DFT (PBEsol) gives AgCdGaTe3 (space group Cm) a lowest optical phonon at the zone centre (negative if imaginary) of 28.00 cm⁻¹.
HSE06 hybrid DFT predicts that a neutral missing magnesium atom in tetragonal MgLaGa₂Al intermetallic (space group I4̄m2) (25-atom supercell) has a density of states within about 0.4 eV of the Fermi level of 0.317 states/eV per atom.
SCAN+rVV10 predicts that barium incorporated on the cesium sublattice in tetragonal ZrCs₂Br₅I (space group I4mm) (substitution level 1/8) has a net spin moment of the cell of 1 μB and a largest spin moment on one atom of 0.311 μB.
r2SCAN meta-GGA gives the (101) facet of tetragonal TbTi₂Ga₄ intermetallic (space group I4/mmm) (4.2 Å thick film) a net magnetic moment of 1.23 μB per atom.
HSE06 hybrid DFT predicts that a (100) film of yttrium palladium arsenide (YPdAs) (~14 Å thick, indexed on the ordered crystal's axes, outermost Y replaced by Lu) has a density of states within about 0.2 eV of the Fermi level of 0.166 states/eV per atom.
HSE06 hybrid DFT predicts that the (110) facet of tetragonal VMnGa intermetallic (space group I4mm) (12.6 Å thick film) (remark: doubtful: it includes the strain energy of another functional's geometry) has a surface energy of 1.75 J/m².
r2SCAN meta-GGA predicts that tetragonal CdK₂GeS₄ (space group I4̄2m) has a hole mass (harmonic mean over directions) of 0.956 m_e.
HSE06 hybrid DFT gives the (101̄0) facet of hexagonal yttrium palladium aluminum silicide (Y₃PdAl₃Si₂) (space group P6̄2m) (17.8 Å thick film) (remark: doubtful: it includes the strain energy of another functional's geometry) a surface energy of 1.25 J/m².
HSE06+D3 predicts that Sn2S3Se (space group P-1) (remark: doubtful: differences from other cells or methods may come from unequal k-meshes, smearings or other settings) has a mean electron effective mass of 0.39 electron masses.
r2SCAN meta-GGA predicts that LiZrCuAu3 (space group R3m) has a density of states within about 0.4 eV of the Fermi level of 0.565 states/eV per atom.
r2SCAN meta-GGA gives the monoclinic Ca₂O₂Cl₃(010) surface (space group C2/m) (8.0 Å thick film) a mean distance to the nearest neighbour of 2.181 Å, a distance between the film's outermost nuclei of 6.918 Å and a shortest distance between two atoms of 1.322 Å.
HSE06 hybrid DFT predicts that the (010) facet of orthorhombic lanthanum platinum phosphide (La₃Pt₃P₂) (space group Cmcm) (11.0 Å thick film) (remark: doubtful: it includes the strain energy of another functional's geometry) has a surface energy of 0.96 J/m².
vdW-DF3-opt2 gives tetragonal HgRb₂GeSe₄ (space group I4̄2m) a hole mass (harmonic mean over directions) of 0.660 m_e.
r2SCAN meta-GGA predicts that monoclinic Ag₅Cu₂ intermetallic (space group C2/m) has a density of states within about 0.4 eV of the Fermi level of 0.258 states/eV per atom.
GAM predicts that the (110) surface of AgCu2Al (space group P4mm) (10.9 Å film) has a density of states within about 0.2 eV of the Fermi level of 0.352 states/eV per atom.
r2SCAN meta-GGA predicts that Yb9Si13Ge2 (space group R3) (far pair) has an interaction energy of the pair (negative for attraction) of -0.011 eV.
HSE06 hybrid DFT gives the (112̄0) facet of trigonal rubidium lithium ruthenium fluoride (RbLiRuF₆) (space group P312) (7.9 Å thick film) an electron affinity of 5.61 eV.
r2SCAN meta-GGA predicts that a neutral missing scandium atom in tetragonal YScRhPt intermetallic (space group P4mm) (32-atom supercell) has a density of states within about 0.4 eV of the Fermi level of 0.472 states/eV per atom.
HSE06 hybrid DFT gives the neutral copper interstitial in orthorhombic cadmium zinc telluride (Cd₃ZnTe₄) (space group Pmc2₁) (vs. pure elements, 32 atoms/cell) (remark: doubtful: it includes the strain energy of another functional's geometry) a formation energy of 2.06 eV.
vdW-DF2 predicts that manganese incorporated on the tin sublattice in tetragonal strontium tin oxide (Sr₂SnO₄) (space group P4₂/ncm) (substitution level 1/4) has a theoretical widest gap near the Fermi level of 1.463 eV and a theoretical gap between filled and empty levels of 1.463 eV. In the lab, undoped Sr2SnO4 (Cmce) shows an optical gap of 4.6 eV (roughly, at an unstated temperature, by optical absorption).
vdW-DF3-opt1 predicts that iron incorporated on the iridium sublattice in cubic VIr₃ intermetallic (space group Pm3̄m) (Fe doping level: 4.17%) has a density of states within about 0.4 eV of the Fermi level of 0.698 states/eV per atom.
BLYP gives Ni2Si3 (space group P63/mmc) a density of states within about 0.4 eV of the Fermi level of 0.281 states/eV per atom.
HISS gives a sheet of monoclinic thallium gold oxide (TlAu₃O₆) (space group C2/m) (2-layer stack) a theoretical smallest direct gap of 3.987 eV.
DFT (PBEsol) gives CoIn4 (space group Pm-3m) a density of states within about 0.4 eV of the Fermi level of 0.483 states/eV per atom, a shear modulus (Hill average) of 20.70 GPa, a Young's modulus (Hill average) of 55.64 GPa, an elastic constant C11 of 145.9 GPa, an elastic constant C12 of 16.34 GPa and an elastic constant C44 of 7.20 GPa.
TM predicts that orthorhombic VTiHfSi₂Ge (space group Pmmn) has a volume of 15.0 Å³ per atom.
r2SCAN meta-GGA gives the hexagonal Na₆AsBi(112̄0) surface (space group P6̄m2) (10.5 Å thick film) an electron affinity of 2.94 eV.
mBEEF gives a neutral missing titanium atom (site 4 of 4) in orthorhombic Ti₆InBi intermetallic (space group Amm2) (vs. pure elements, 32 atoms/cell) (remark: doubtful: it includes the strain energy of another functional's geometry) a formation energy of 1.31 eV.
HSE06 hybrid DFT predicts that the (112̄0) facet of rhombohedral lanthanum yttrium bismuth telluride (LaYBiTe) (space group R3m) (4.5 Å thick film) (remark: doubtful: it includes the strain energy of another functional's geometry) has a surface energy of 0.74 J/m².
HSE06 hybrid DFT gives the (101) facet of tetragonal niobium sulfide (Nb₅S₄) (space group I4/m) (9.3 Å thick film) a theoretical band gap of 0.00 eV.
HSE06 hybrid DFT predicts that monoclinic tantalum niobium oxide (TaNbO₅) (space group Cm) has a bulk modulus of 70 GPa.
r2SCAN+SOC predicts that molybdenum incorporated on the titanium sublattice in hexagonal titanium gallium nitride (Ti₂GaN) (space group P6₃/mmc) (substitution level 1/16) has a density of states within about 0.4 eV of the Fermi level of 0.421 states/eV per atom.
BEEF-vdW gives the (101̄1) facet of rhombohedral Fe₇Pt₆ intermetallic (space group R3̄m) (12.2 Å thick film) a work function of 5.04 eV.